Au$_{2}$Pd$_{6}$Re [No. 12], (010)-plane biaxial strain: +1%, cell clamped out of plane / DFT (PBEsol) / optical reflectance for 589 nm light 69.02 % / real part of the complex refractive index at 589 nm 2.822 / optical extinction coefficient at a wavelength of 589 nm 4.672 / real part of the complex refractive index at 193 nm 1.125 / optical extinction coefficient at a wavelength of 193 nm 1.624
HfZr2PtAu2Al3 [Amm2], -4.5% biaxial strain in the (001) plane, other dimensions held / DFT (r2SCAN) / optical reflectance for 589 nm light 51.57 % / real part of the complex refractive index at 589 nm 3.636 / optical extinction coefficient at a wavelength of 589 nm 2.922 / real part of the complex refractive index at 193 nm 1.966 / optical extinction coefficient at a wavelength of 193 nm 2.084
AgO$_{6}$PdPt$_{2}$ [No. 65], under biaxial strain of +1.6% in the (001) plane / DFT (r2SCAN) / optical reflectance for 589 nm light 37.33 % / real part of the complex refractive index at 589 nm 3.527 / optical extinction coefficient at a wavelength of 589 nm 1.421 / real part of the complex refractive index at 193 nm 1.592 / optical extinction coefficient at a wavelength of 193 nm 1.486
MnZn12 [Im-3], on the lattice of MnAl12 / DFT (PBEsol) / optical reflectance for 589 nm light 79.84 % / real part of the complex refractive index at 589 nm 2.234 / optical extinction coefficient at a wavelength of 589 nm 5.819 / real part of the complex refractive index at 193 nm 0.314 / optical extinction coefficient at a wavelength of 193 nm 1.646
GaHgIr$_{2}$ [No. 131] / DFT (PBEsol) (remark: doubtful) / optical reflectance for 589 nm light 51.13 % / real part of the complex refractive index at 589 nm 3.073 / optical extinction coefficient at a wavelength of 589 nm 2.926 / real part of the complex refractive index at 193 nm 2.203
Zr4Ru [R-3m], on the lattice of Ti4Ru / DFT (r2SCAN) / optical reflectance for 589 nm light 62.95 % / real part of the complex refractive index at 589 nm 3.491 / optical extinction coefficient at a wavelength of 589 nm 4.186 / real part of the complex refractive index at 193 nm 1.371 / optical extinction coefficient at a wavelength of 193 nm 2.895
LaAlSe2 [Cm], at 6 GPa / DFT (LDA) / optical reflectance for 589 nm light 49.83 % / real part of the complex refractive index at 589 nm 3.336 / optical extinction coefficient at a wavelength of 589 nm 2.792 / real part of the complex refractive index at 193 nm 1.905 / optical extinction coefficient at a wavelength of 193 nm 2.380
GeIn$_{5}$S$_{4}$ [No. 87] / DFT (PBEsol) / optical reflectance for 589 nm light 43.61 % / real part of the complex refractive index at 589 nm 2.864 / optical extinction coefficient at a wavelength of 589 nm 2.320 / real part of the complex refractive index at 193 nm 1.122 / optical extinction coefficient at a wavelength of 193 nm 2.007
Cu$_{3}$Pt [No. 129] / DFT (PBEsol) / optical reflectance for 589 nm light 68.01 % / real part of the complex refractive index at 589 nm 1.866 / optical extinction coefficient at a wavelength of 589 nm 3.888 / real part of the complex refractive index at 193 nm 1.280 / optical extinction coefficient at a wavelength of 193 nm 1.582
HgSeSn [No. 129] / MGGAC / optical reflectance for 589 nm light 55.23 % / real part of the complex refractive index at 193 nm 0.771 / optical extinction coefficient at a wavelength of 193 nm 1.741
CCr$_{2}$Ga MAX phase [No. 194], under biaxial strain of -3% in the (0001) plane / DFT (r2SCAN) / optical reflectance for 589 nm light 43.24 % / real part of the complex refractive index at 589 nm 4.115 / optical extinction coefficient at a wavelength of 589 nm 1.684 / real part of the complex refractive index at 193 nm 2.196 / optical extinction coefficient at a wavelength of 193 nm 3.241
AgGaTe$_{2}$ [No. 115] / WC / optical reflectance for 589 nm light 29.84 % / real part of the complex refractive index at 589 nm 3.204 / optical extinction coefficient at a wavelength of 589 nm 0.770 / real part of the complex refractive index at 193 nm 1.155 / optical extinction coefficient at a wavelength of 193 nm 2.081 [expt.: AgGaTe2 (I-42d): refractive index 3 (infrared refractive index)]